Computed values

Q: What does GGA-PBE give for stishovite (SiO2) [P42/mnm]?
A: The bulk modulus B_0 is 270 GPa.
Experiment gives it a bulk modulus of 306 GPa (rutile type, single crystal, Brillouin scattering).

Task: estimate the r²SCAN result for AuMn [Pm-3m] (lattice fixed to that of NiMn).
Answer: bulk modulus B_0 412 GPa

Task: estimate the GGA-PBEsol result for MoAl [Cmmm].
Answer: bulk modulus B_0 190 GPa

Q: What does SevenNet-0 (machine-learned potential) give for AlGa2P3 [I-4m2]?
A: The bulk modulus B_0 is 75 GPa.

Q: What does MACE-MPA-0 (machine-learned potential) give for Ge11Si [P3m1]?
A: The bulk modulus B_0 is 75 GPa.

Q: What does PET-MAD-S 1.6 (machine-learned potential) give for SnGe3Si12 [Cm]?
A: The bulk modulus B_0 is 80 GPa.

Q: What does MACE-MPA-0 (machine-learned potential) give for Ce2Pt2CdPb [Cm]?
A: The bulk modulus B_0 is 64 GPa.

Q: What does MACE-MPA-0 (machine-learned potential) give for Co4ZnGe3 [R3]?
A: The bulk modulus B_0 is 165 GPa.

Q: What does RPBE give for NiTi2 [Fm-3m]?
A: The bulk modulus B_0 is 119 GPa.

Task: estimate the GGA-PBEsol result for ScInN2 [R-3m].
Answer: bulk modulus B_0 191 GPa

Q: What does GGA-PBEsol give for cubic perovskite CsPbI3?
A: The bulk modulus B_0 is 17 GPa.
Experimentally, CsPbI3 (Pnma) has a bulk modulus of 14 GPa (powder, synchrotron XRD in a diamond anvil cell).

Task: estimate the PET-OMat-S (machine-learned potential) result for Ir2Co3AgAl6 [P-3m1].
Answer: bulk modulus B_0 167 GPa

Task: estimate the PET-MAD-S 1.6+D3(BJ) (machine-learned potential) result for InGaSe2 [R3m].
Answer: bulk modulus B_0 31 GPa

Q: What does MACE-MPA-0 (machine-learned potential) give for NaZnP [P4/nmm]?
A: The bulk modulus B_0 is 46 GPa.

Task: estimate the PET-OMAD-S+D3(BJ) (machine-learned potential) result for ZrSSe [P3m1].
Answer: bulk modulus B_0 47 GPa

Q: What does PET-OMat-S (machine-learned potential) give for YScIn2N4 [C2]?
A: The bulk modulus B_0 is 159 GPa.